Simulation summary

According to DFT (r2SCAN), IrBaCl6 [R-3m, no. 166] has a volume of 26 Å³ per atom. According to DFT (PBEsol), TiAl2 [P21/m] (remark: doubtful: it relaxed to a cell whose proportions differ from the given one's by over 8%) has a volume of 16 Å³ per atom. Measurements on TiAl2 (Cmmm) find a volume of 16.09 Å³/atom (diffraction). At the optPBE-vdW level, ordered NaCd0.5Zn1.5Al0.5Ga0.5Te4 [P1, no. 1] shows a volume of 33 Å³ per atom. According to MACE-MPA-0 (machine-learned potential), In3Zn2 [P-3m1, no. 164] (remark: doubtful: it relaxed to a cell whose proportions differ from the given one's by over 8%) has a volume of 24 Å³ per atom. According to r2SCAN+SOC, zirconium(IV) molybdate (ZrMo2O8) [Pmn21, no. 31] (+2% uniaxial strain along [001], other dimensions held) has a theoretical band gap of 3.7 eV. At the DFT (r2SCAN) level, GaRh5CoMo [Pmmm, no. 47] shows a lowest optical phonon at the zone centre (negative if imaginary) of 118.1 cm⁻¹. According to hybrid DFT (HSE06), Al2RhNb [P4/mmm, no. 123] has a lowest optical phonon at the zone centre (negative if imaginary) of 145.0 cm⁻¹. At the HLE17 level, ordered MgSe0.5Te0.5 [I-42d, no. 122] (-0.75% biaxial strain in the (100) plane) shows a theoretical smallest direct gap of 3.262 eV. At the hybrid DFT (HSE06) level, RhW3 [Immm, no. 71] shows a density of states within about 0.2 eV of the Fermi level of 0.711 states/eV per atom and a mean Fermi velocity of 4.172 10⁵ m/s. According to DFT-LDA, thallium monofluoride (TlF) [P4/nmm, no. 129] (at 1.5 GPa) (remark: without LO-TO splitting) has a highest zone-center phonon frequency of 245 cm⁻¹. According to DFT (PBEsol), PbSrS2O8 [P-3m1, no. 164] has a lowest optical phonon at the zone centre (negative if imaginary) of -73.49 cm⁻¹, a mean electronic relative permittivity of 2.941, a long-wavelength refractive index (mean over directions) of 1.715 and a birefringence (extraordinary less ordinary index) of 0.050. At the DFT (PBEsol) level, Sr2Ge3Al5 [P-4m2, no. 115] (remark: doubtful) shows a density of states within about 0.2 eV of the Fermi level of 0.416 states/eV per atom. According to PBE0, AlAuTi [F-43m, no. 216] has a theoretical band gap of 2.1 eV. At the MACE-MPA-0 (machine-learned potential) level, CuZr2Sc2 [I4/mmm, no. 139] shows an elastic constant C44 of 47.64 GPa, a Poisson's ratio (Hill average) of 0.277, a longitudinal speed of sound in a polycrystal of 4.633 km/s, a transverse speed of sound in a polycrystal of 2.574 km/s and an elastic Debye temperature of 309.5 K. At the hybrid DFT (HSE06) level, NaBZrO4 [I-4] shows a theoretical smallest direct gap of 6.007 eV. At the DFT (PBEsol) level, LaThN2I [P21/m] shows a formation energy of -1.8 eV per atom.